Ta2W2C3N (Fmm2) | DFT (PBEsol) | average volume per atom 10.6 Å³/atom
Ti₂SnGeO₈ (No. 2) | MACE-MPA-0 (machine-learned potential) | average volume per atom 10.9 Å³/atom
MnFe₃ (No. 65) | MEAM (force field) | average volume per atom 11.9 Å³/atom
InP | GFN1-xTB (tight binding) | average volume per atom 26.7 Å³/atom; vs measured: volume = 25.03 Å³/atom (diffraction)
PbAlGeH (No. 156) | PET-MAD-S 1.6 (machine-learned potential) | average volume per atom 19.9 Å³/atom
Al₂InGaSe₄ (No. 23) | PET-OMat-S (machine-learned potential) | average volume per atom 25.3 Å³/atom
Li₈Ag₄BiSb₃ (No. 215) | MACE-MPA-0 (machine-learned potential) | average volume per atom 18.5 Å³/atom
In₂GaTe₃ (No. 71) | DFT (PBE) | average volume per atom 29.5 Å³/atom
ZrTaIr₂Si₂ (No. 31) | PET-OMat-S (machine-learned potential) | average volume per atom 15.5 Å³/atom
AlAg (No. 166) | SevenNet-0 (machine-learned potential) | average volume per atom 17.0 Å³/atom
Hf₂TiS₆ (No. 12) | PBE+D3(BJ) | average volume per atom 20.4 Å³/atom
Cs2FI (R-3m) | DFT (PBEsol) | average volume per atom 37.3 Å³/atom